DFT results

When unstrained SiC (3C, F-43m) is measured, the static permittivity is 9.7 (298 K).
Task: estimate the DFT (PBEsol) result for β-carborundum (-1% biaxial strain in the (111) plane).
Answer: static dielectric constant κ 10.3

Task: estimate the DFT (PBE) result for zinc-blende germanium carbide (+3.6% uniaxial strain along [111], other dimensions held).
Answer: static dielectric constant κ 11.7

Task: estimate the DFT (PBEsol) result for lithium indate (LiInO₂) (I4₁/amd) (+3% biaxial strain in the (001) plane).
Answer: static dielectric constant κ 28.0

When SrTiO3 (Pm-3m) is measured, the static permittivity is 310 (300 K, at 10-1000 GHz).
Q: What does DFT (LDA) give for cubic SrTiO3 (Pm-3m) (remark: doubtful)?
A: The static dielectric constant κ is 617.3.

Task: estimate the DFT (PBEsol) result for Na6CdI8 (Fm-3m).
Answer: static dielectric constant κ 7.3

Task: estimate the r²SCAN+D3(BJ) result for anti-CdCl2-type Cs2O (R-3m) (-1.2% biaxial strain in the (0001) plane).
Answer: static dielectric constant κ 10.9

In the lab, unstrained SnO2 (P42/mnm) shows a static permittivity of 9 (ceramic).
Task: estimate the DFT (PBEsol) result for SnO2 (I41/amd) (on the lattice of TiO2).
Answer: static dielectric constant κ 9.8

As measured, BaS (Fm-3m) has a static permittivity of 11.3.
Q: What does DFT (PBE) give for rock-salt barium sulphide (Fm3̄m)?
A: The static dielectric constant κ is 14.9.

As measured, Hf0.5Zr0.5O2 (ferroelectric orthorhombic, Pca21) has a static permittivity of 40 (film, 10 nm, C-V measurement).
Q: What does DFT (PBEsol) give for hafnium zirconate (HfZrO₄) (P4̄m2) (+0.8% uniaxial strain along [001])?
A: The static dielectric constant κ is 60.4.

Task: estimate the DFT (PBEsol) result for Ba₂O₆SnZr (Fm3̄m) (+3.6% shear strain between [001] and [110]).
Answer: static dielectric constant κ 29.1

Task: estimate the DFT (PBEsol) result for SrCdF4 (R-3m) (at 4 GPa).
Answer: static dielectric constant κ 7.2

Experiment gives unstrained AlSb (zincblende, F-43m) a static permittivity of 11.
Q: What does DFT (PBE) give for AlSb (F-43m) (-3% uniaxial strain along [111], other dimensions held) (remark: doubtful)?
A: The static dielectric constant κ is 13.1.